We ran HSE06 on Fe3Se [Cmcm] and found that its V/N is 15.2 Å^3/atom.

When LaPt$_2$Mg$_2$ [P4/mmm, no. 123] is calculated with HSE06, the V/N is 21.2 Å^3/atom.

When Ga$_4$CO$_4$ [I$\bar{4}$, no. 82] is calculated with r2SCAN, the V/N is 12.9 Å^3/atom.

We ran mBEEF on NiAs-type NbS and found that its V/N is 15.3 Å^3/atom. In experiments on NbS (P63/mmc), the volume is 15.42 Å³/atom (diffraction).